Calculated properties

1. Cs2NaBiCl6 (Fm-3m): rev-vdW-DF2 volume 31.8 Å³/atom; vs experiment: volume 31.87 Å³/atom (298 K, diffraction)
2. TlBiS2 (R-3m): optB88-vdW volume 27.5 Å³/atom; vs experiment: volume 26.59 Å³/atom (295 K, diffraction)
3. InGaO3 II: BEEF-vdW volume 12.1 Å³/atom; vs experiment: volume 11.42 Å³/atom (diffraction)
4. brownmillerite-type Sr2Co2O5 (Ima2): rVV10 volume 13.4 Å³/atom; vs experiment: volume 13.36 Å³/atom (diffraction)
5. AlB2-type TaB2 (P6/mmm): revPBE+D3 volume 8.9 Å³/atom; vs experiment: volume 8.98 Å³/atom (diffraction)
6. tenorite (CuO): AM05 volume 10.7 Å³/atom; vs experiment: volume 10.11 Å³/atom (diffraction)
7. zircon-type CeVO4: HSE06+D3 volume 14.4 Å³/atom; vs experiment: volume 14.83 Å³/atom (diffraction)
8. double perovskite Ba2CoWO6: r2SCAN+D4 volume 13.2 Å³/atom; vs experiment: volume 13.30 Å³/atom (diffraction)
9. KFeO2 (Pbca): r2SCAN meta-GGA volume 15.4 Å³/atom; vs experiment: volume 15.55 Å³/atom (diffraction)
10. hexagonal Laves phase ZrAl2: OFR2 volume 17.4 Å³/atom
11. demicheleite-(I) (BiSI): GGA-PBEsol volume 30.0 Å³/atom; vs experiment: volume 29.62 Å³/atom (diffraction)
12. Sc5Sn3 (P63/mcm): PBE+D3 volume 22.6 Å³/atom; vs experiment: volume 22.85 Å³/atom (diffraction)
13. Tl2SeO4 (Pnma): HSEsol (remark: it relaxed far from the starting structure) volume 18.8 Å³/atom; vs experiment: volume 18.91 Å³/atom (diffraction)
14. BaAl4Se7 (Pc): rVV10 volume 27.1 Å³/atom; vs experiment: volume 25.32 Å³/atom (93 K, diffraction)
15. C54 TiSi2: r2SCAN meta-GGA volume 14.0 Å³/atom; vs experiment: volume 14.14 Å³/atom (diffraction)
16. rock-salt EuO: r2SCAN meta-GGA volume 16.1 Å³/atom; vs experiment: volume 17.01 Å³/atom (diffraction)
17. L12 ThRh3: r2SCAN-L volume 17.7 Å³/atom; vs experiment: volume 17.73 Å³/atom (diffraction)
18. BaSm2Ti4O12 (Pm): r2SCANh volume 12.1 Å³/atom
19. Bi2I4O13 (P212121): PBE0 volume 16.2 Å³/atom; vs experiment: volume 15.62 Å³/atom (163 K, diffraction)
20. ErAu2 (I4/mmm): revTPSS volume 19.7 Å³/atom; vs experiment: volume 19.94 Å³/atom (diffraction)
21. RbAg2SbS4 (P3221): optB86b-vdW volume 26.4 Å³/atom; vs experiment: volume 26.49 Å³/atom (diffraction)
22. Bi2ZnB2O7 (Pba2): optB88-vdW volume 12.3 Å³/atom; vs experiment: volume 12.13 Å³/atom (293 K, diffraction)
23. orthorhombic Cr3C2: BEEF-vdW volume 8.8 Å³/atom; vs experiment: volume 8.98 Å³/atom (diffraction)
24. TiAu2 (I4/mmm): GGA-PBE volume 17.2 Å³/atom; vs experiment: volume 16.74 Å³/atom (diffraction)
25. K2Si4O9 wadeite: optB86b-vdW volume 12.2 Å³/atom; vs experiment: volume 12.00 Å³/atom (diffraction)
26. γ-CuBr (F-43m): BLYP volume 25.3 Å³/atom; vs experiment: volume 23.03 Å³/atom (diffraction)
27. NbBr5 (P-1): BLYP (remark: it relaxed far from the starting structure) volume 149.2 Å³/atom; vs experiment: volume 30.28 Å³/atom (215 K, diffraction)
28. NaBa4Sb3O12 (Im-3m): revPBE volume 15.2 Å³/atom; vs experiment: volume 14.18 Å³/atom (298 K, diffraction)
29. Lu5Ge3 (P63/mcm): PET-MAD (a learned potential that was trained on r2SCAN), at its own relaxed structure and not DFT's volume 22.7 Å³/atom
30. UB2 (P6/mmm): vdW-DF-cx volume 10.9 Å³/atom; vs experiment: volume 11.28 Å³/atom (diffraction)
31. filled skutterudite PrFe4P12: r2SCAN0 volume 13.7 Å³/atom; vs experiment: volume 14.03 Å³/atom (diffraction)
32. CsYTe3O8 (R-3): revPBE volume 19.0 Å³/atom; vs experiment: volume 17.48 Å³/atom (298 K, diffraction)